Q: What does r²SCAN give for the (10-10) surface of Ca3RhGa3Ge2 [P-62m] (17.8 Å film)?
A: The workfunction is 2.9 eV.

Q: What does HSE give for a (100)-oriented monoclinic Fe4Pt2Pd3 surface [C2/m] (film thickness 8.0 Å)?
A: The magnetic moment is 1.7 Bohr magnetons per atom.

Q: What does HSE give for a neutral Al-on-Cu antisite (next to 8 Al and 3 Cu) in Ni2Cu4Al9 [P-3m1] (45-atom cell)?
A: The N(E) within ~0.4 eV of EF is 0.222 states/eV per atom.

Q: What does r²SCAN give for the neutral Al_i defect in orthorhombic Ga6AlAsSb6 [Imm2] (28-site supercell)?
A: The largest displacement magnitude among host-lattice atoms is 0.167 angstrom.

Q: What does r²SCAN give for a (100)-oriented orthorhombic TaWO4 surface [Pmn21] (film thickness 6.9 Å)?
A: The surface energy σ is 1.4 J/m2.

In experiments on RbAuI4O12 (C2), a = 13.538, b = 5.474, c = 8.394 Å (single crystal, 293 K, single-crystal X-ray diffraction, on the paper's own axes).
Q: What does GGA-PBEsol give for monoclinic RbAuI4O12 [C2]?
A: The lattice constant a is 13.43 angstrom, the b-axis lattice constant is 5.637 angstrom and the lattice parameter c is 8.105 angstrom.

Q: What does r2SCAN+SOC give for the neutral v_Bi defect (site 3 of 4) in tetragonal SrLa2Bi9 [P4/mmm] (24-atom supercell, elemental reference states) (remark: doubtful: it includes the strain energy of another functional's geometry)?
A: The formation energy E_f is 0.3 eV.

Task: estimate the vdW-DF-cx result for a sheet of monoclinic WMo2S5Te [Cm] (N = 2 layers).
Answer: theoretical band gap 0.7 eV

Task: estimate the HSE result for a (001)-oriented tetragonal MoSn2O6 surface [P42/mnm] (film thickness 14.6 Å) (remark: doubtful: it includes the strain energy of another functional's geometry).
Answer: surface energy σ 0.8 J/m2

Task: estimate the r²SCAN result for a neutral H interstitial in YbPd2Si2 [I4/mmm] (25-atom cell).
Answer: N(E) within ~0.4 eV of EF 0.458 states/eV per atom

Task: estimate the MACE-MPA-0 (machine-learned potential) result for tetragonal TaMn5Al4 [P4/mmm].
Answer: elastic constant C44 105.9 GPa, Poisson's ratio (Voigt–Reuss–Hill average) 0.287, aggregate compressional wave velocity VP 5.574 km s⁻¹, transverse elastic wave velocity in the polycrystal 3.045 km s⁻¹ and elastic Debye temperature θD 425.7 K

Task: estimate the optB88-vdW result for In substituting for Ge (site 1 of 3) in Ti5Pt3Ni2Ge5 [C2] (1 in 10) (remark: doubtful: it includes the strain energy of another functional's geometry).
Answer: substitution energy 1.3 eV

Task: estimate the HSE result for the neutral v_O defect (next to 4 La) in rhombohedral La6TaO12 [R-3] (38-atom supercell, elemental reference states) (remark: doubtful: it includes the strain energy of another functional's geometry).
Answer: formation energy E_f -2.0 eV

Q: What does GAM give for Hf4Cu3AgGe8 [I-42m]?
A: The theoretical band gap is 0.0 eV.

Q: What does r²SCAN give for Sb substituting for Bi in La4GeBiTe2 [P2/m] (1 in 4)?
A: The lattice constant a is 7.968 angstrom, the b-axis lattice constant is 4.574 angstrom, the lattice parameter c is 7.965 angstrom, the average distance from the dopant site to its 6 nearest neighbors is 3.209 angstrom and the relative change in mean atomic volume is -0.320 %.

Task: estimate the GGA-PBEsol result for the P_O defect (next to 2 Cu) in orthorhombic dicalcium cuprate [Immm] (1 out of 15).
Answer: substitution energy 5.7 eV

Task: estimate the GGA-PBEsol result for a (101)-oriented tetragonal YCoSb2 surface [P4/nmm] (film thickness 7.8 Å).
Answer: N(E) within ~0.2 eV of EF 0.657 states/eV per atom, spin polarization near the Fermi level 0.43 % and highest spin moment of any atom 0.632 Bohr magnetons

Task: estimate the DFT-LDA result for a (11-20)-oriented rhombohedral BaNi2Si surface [R-3m] (film thickness 12.0 Å).
Answer: theoretical band gap 0.0 eV

Task: estimate the PBEsol+DMFT result for tetragonal TiAu2Al [P4/mmm].
Answer: theoretical band gap 0.0 eV

Q: What does HSE give for Hf4InSn [P4/mcc]?
A: The N(E) within ~0.4 eV of EF is 0.536 states/eV per atom.

Q: What does rVV10 give for a sheet of monoclinic molybdenum dichloride dioxide [Cc] (N = 2 layers)?
A: The electron affinity is 6.0 eV.

Q: What does BLYP give for the (100) surface of Fe4RhPd4 [I4/mmm] (7.9 Å film) (remark: doubtful: it includes the strain energy of another functional's geometry)?
A: The surface energy σ is 1.3 J/m2.

Task: estimate the MACE-MPA-0 (machine-learned potential) result for monoclinic Ba2YInAg2S2Se4 [C2/m].
Answer: elastic Debye temperature θD 209.3 K

Q: What does r²SCAN give for the Ba_Ca defect in hexagonal CaNi3Al2 [P6/mmm] (1 out of 6)?
A: The N(E) within ~0.4 eV of EF is 0.426 states/eV per atom.

Task: estimate the r2SCAN+rVV10 result for the neutral v_Sc defect (site 2 of 2) in rhombohedral Mg3Sc6O [R-3m] (40-atom supercell, elemental reference states).
Answer: formation energy E_f 1.3 eV

When Sn (I41/amd) is measured, the shear modulus is 18 GPa (cast), the Poisson's ratio is 0.33 (293 K, annealed), the Vickers hardness is 5 kgf/mm² (typical value), the longitudinal speed of sound is 3.32 km/s (polycrystal, 295 K) and the transverse speed of sound is 1670 m/s (298 K, rolled). When Sn (β (tetragonal), I41/amd) is measured, the Young's modulus is 44 GPa.
Task: estimate the GFN1-xTB (tight binding) result for orthorhombic tin [Cmcm].
Answer: VRH shear modulus G 13.32 GPa, aggregate Young's modulus Y (VRH) 36.61 GPa, Poisson's ratio (Voigt–Reuss–Hill average) 0.375, empirically predicted hardness HV 2.011 GPa, aggregate compressional wave velocity VP 3.540 km s⁻¹ and transverse elastic wave velocity in the polycrystal 1.585 km s⁻¹

Task: estimate the r²SCAN result for a (010)-oriented orthorhombic Mn2Pt6Ni surface [Fmmm] (film thickness 11.3 Å) (remark: not the ground state).
Answer: magnetic moment 1.2 Bohr magnetons per atom

Task: estimate the MGGAC result for a (100)-oriented tetragonal CsAlTe2 surface [I4/mcm] (film thickness 9.0 Å).
Answer: IP 5.9 eV

Task: estimate the r2SCAN+D3(BJ) result for rhombohedral K3RbCdP2 [R3m] (remark: doubtful: it includes the strain energy of another functional's geometry).
Answer: mixing energy relative to Rb4CdP2 and K4CdP2 in the R-3m structure 3.642 meV/atom

Q: What does DFT-LDA give for cubic Zr7Te [Fm-3m]?
A: The N(E) within ~0.4 eV of EF is 1.219 states/eV per atom.

Task: estimate the GGA-PBEsol result for monoclinic Al2Si2S5O [Cm] (remark: doubtful).
Answer: hole conductivity effective mass (directional harmonic mean) 0.571 mₑ

Q: What does HSE12 give for cubic Nb4Mn4Ni4Al3Ga [P-43m]?
A: The theoretical band gap is 0.0 eV.